In the lab, GaTa4Se8 (F-43m) shows a = 10.385 Å (cubic lacunar spinel, polycrystal, 298 K, X-ray diffraction). Calculations on GaTa4Se8 (F-43m) with PBEsol yield a lattice constant a of 10.34 Å. Calculations on ScTaPt2 (Amm2) with PBEsol yield a lattice constant a of 4.535 Å, a unit-cell parameter b of 2.892 Å, a unit cell dimension c of 10.24 Å, a theoretical density of 15.24 g/cc, an average nearest-neighbour interatomic distance of 2.678 Å and a smallest interatomic separation of 2.656 Å. Calculations on a 2D sheet of HfSTe with PBE yield a lattice constant a of 3.799 Å and a vertical distance between the top and bottom atoms of 3.196 Å. With PBEsol, we obtain for Ga replacing Si (GaSi) (next to 3 Ge and 1 Si) in SnSi3Ge4 (Cm) (x_Ga = 16.7%) a lattice constant a of 13.49 Å, a unit-cell parameter b of 3.989 Å, a unit cell dimension c of 7.007 Å, an average bond length at the dopant site (4 nearest neighbors) of 2.442 Å and a volumetric strain based on volume per atom of 0.776 %. Experimentally, As2Te3 (C2/m) has a = 14.342, b = 4.016, c = 9.89 Å (300 K, powder X-ray diffraction, on the paper's own axes). With PBE+D3(BJ), we obtain for As2Te3 (C2/m) a lattice constant a of 14.06 Å, a unit-cell parameter b of 4.034 Å, a unit cell dimension c of 9.729 Å and a β angle of the conventional unit cell of 96.29 degrees. With PBE+D3(BJ), we obtain for Sn2S2SeTe (P3m1) a lattice constant a of 3.800 Å and a unit cell dimension c of 24.12 Å. With r2SCAN, we obtain for P replacing O (PO) in cubic Ag2O (Pn-3m) (1 of 8 replaced) a lattice constant a of 4.821 Å, an average bond length at the dopant site (4 nearest neighbors) of 2.288 Å and a volumetric strain based on volume per atom of 4.325 %. Calculations on Cl replacing O (ClO) in Y2CO (R-3m) (1 of 7 replaced) with PBEsol yield a lattice constant a of 3.524 Å, a unit cell dimension c of 17.13 Å, an average bond length at the dopant site (6 nearest neighbors) of 2.659 Å and a volumetric strain based on volume per atom of 3.130 %. Calculations on Sn2Si3Ge5 (Cm) with PBEsol yield a lattice constant a of 7.057 Å, a unit-cell parameter b of 4.075 Å and a unit cell dimension c of 16.86 Å. Calculations on Hf2ZrTaSe8 (P2/m) with PBE+D3(BJ) yield a lattice constant a of 6.319 Å, a unit-cell parameter b of 3.640 Å and a unit cell dimension c of 12.13 Å. With PBE, we obtain for ZnCd3O4 (P-43m) a lattice constant a of 4.999 Å. With PBEsol, we obtain for a 2D sheet of WMoTe4 a lattice constant a of 3.431 Å, a unit-cell parameter b of 6.261 Å, an average nearest-neighbour interatomic distance of 2.734 Å, a vertical distance between the top and bottom atoms of 4.168 Å and a mean bond length at the Te site for 3-fold coordination of 2.756 Å. With PBEsol, we obtain for N replacing C (NC) (site 5 of 8) in 24R-SiC (x_N = 12.5%) a lattice constant a of 3.076 Å, a unit cell dimension c of 59.99 Å, an average bond length at the dopant site (4 nearest neighbors) of 1.890 Å and a volumetric strain based on volume per atom of -1.060 %. Calculations on an Ag substitutional (AgFe) in ferrite (Fe) (1 of 32 replaced) with r2SCAN yield a lattice constant a of 2.877 Å, an average bond length at the dopant site (8 nearest neighbors) of 2.576 Å and a volumetric strain based on volume per atom of 1.412 %. Calculations on Cu replacing Li (CuLi) in AuLiGa (F-43m) (x_Cu = 12.5%) with PBEsol yield a lattice constant a of 5.991 Å, an average bond length at the dopant site (4 nearest neighbors) of 2.572 Å and a volumetric strain based on volume per atom of -0.900 %. With LDA, we obtain for Si substituting for In (site 3 of 6) in In2PAs (P3m1) (1 in 18) a lattice constant a of 4.190 Å, a unit cell dimension c of 20.37 Å, an average bond length at the dopant site (4 nearest neighbors) of 2.395 Å and a volumetric strain based on volume per atom of -0.910 %. In experiments on Mo3Al (Pm-3n), a = 4.95 Å (A15). With PBEsol, we obtain for Cr3Si-type Mo3Al a lattice constant a of 4.923 Å. Measurements on Mo (Im-3m) find a = 3.147 Å (bcc, powder, 298 K, filings annealed 1000 C for 3 h). With PBEsol, we obtain for Mo a lattice constant a of 3.128 Å. With PBE, we obtain for As replacing Sn (AsSn) in GeSi2C2Sn (I-4m2) (1 of 5 replaced) a lattice constant a of 3.515 Å, a unit cell dimension c of 15.10 Å, an average bond length at the dopant site (4 nearest neighbors) of 2.020 Å and a volumetric strain based on volume per atom of -1.728 %. With PBEsol, we obtain for C substituting for B in ScRh3B (R-3m) (1 in 7) a lattice constant a of 5.752 Å, a unit cell dimension c of 7.048 Å, an average bond length at the dopant site (6 nearest neighbors) of 2.005 Å and a volumetric strain based on volume per atom of -0.261 %. Calculations on ZrTa2C3 (Pmmn) with r2SCAN yield a lattice constant a of 3.208 Å, a unit-cell parameter b of 4.553 Å and a unit cell dimension c of 9.631 Å. With PBE, we obtain for Al replacing Cd (AlCd) in Cd4SnSiO8 (F-43m) (x_Al = 25%) a lattice constant a of 8.945 Å, an average bond length at the dopant site (6 nearest neighbors) of 2.058 Å and a volumetric strain based on volume per atom of -5.335 %. Calculations on As replacing N (AsN) (next to 3 W and 2 Zr) in ZrWN2 (P-6m2) (1 of 16 replaced) with PBEsol yield a lattice constant a of 3.681 Å, a unit cell dimension c of 4.467 Å, an average bond length at the dopant site (5 nearest neighbors) of 2.437 Å and a volumetric strain based on volume per atom of 4.282 %. Calculations on In replacing Sn (InSn) (site 2 of 2) in Sn2SiGe3 (P3m1) (x_In = 12.5%) with PBEsol yield a lattice constant a of 4.168 Å, a unit cell dimension c of 10.35 Å, an average bond length at the dopant site (4 nearest neighbors) of 2.595 Å and a volumetric strain based on volume per atom of -0.299 %. Calculations on W3MoTe8 (Pm) with PBE+D3(BJ) yield a lattice constant a of 6.276 Å, a unit-cell parameter b of 3.480 Å and a unit cell dimension c of 13.40 Å. With PBE, we obtain for N substituting for O (site 1 of 3) in Si2GeO6 (C2) (4.17% N) a lattice constant a of 8.819 Å, a unit-cell parameter b of 5.015 Å, a unit cell dimension c of 5.580 Å, an average bond length at the dopant site (2 nearest neighbors) of 1.780 Å and a volumetric strain based on volume per atom of 0.579 %. With PBE, we obtain for Ge replacing In (GeIn) (site 1 of 2) in In3GaAl2Sb6 (P-4m2) (1 of 6 replaced) a lattice constant a of 4.544 Å, a unit cell dimension c of 19.19 Å, an average bond length at the dopant site (4 nearest neighbors) of 2.761 Å and a volumetric strain based on volume per atom of -0.594 %. Calculations on Te replacing As (TeAs) (next to 4 Ga) in Ga2AlAs3 (P3m1) (1 of 12 replaced) with PBE yield a lattice constant a of 4.119 Å, a unit cell dimension c of 10.01 Å, an average bond length at the dopant site (4 nearest neighbors) of 2.729 Å and a volumetric strain based on volume per atom of 3.560 %. Calculations on N substituting for O (site 4 of 6) in W3MoO12 (P4) (8.33% N) with PBE yield a lattice constant a of 5.354 Å, a unit cell dimension c of 8.058 Å, a mean distance between the dopant and the closest atom of 1.790 Å and a volumetric strain based on volume per atom of 1.579 %. Calculations on Al substituting for Si (site 8 of 8) in Hf3TaTi4Si8 (Pm) (6.25% Al) with PBEsol yield a lattice constant a of 5.090 Å, a unit-cell parameter b of 3.668 Å, a unit cell dimension c of 13.50 Å, an average bond length at the dopant site (9 nearest neighbors) of 2.641 Å and a volumetric strain based on volume per atom of 0.756 %. Calculations on Ga replacing Al (GaAl) in CoAlO3 (R-3) (1 of 8 replaced) with PBEsol yield a lattice constant a of 4.800 Å, a unit cell dimension c of 12.89 Å, an average bond length at the dopant site (6 nearest neighbors) of 1.981 Å and a volumetric strain based on volume per atom of 0.813 %. With PBE, we obtain for GaBAs2 (R3m) a lattice constant a of 3.736 Å, a unit cell dimension c of 18.66 Å, a theoretical density of 5.087 g/cc, an average nearest-neighbour interatomic distance of 2.199 Å and a smallest interatomic separation of 2.079 Å.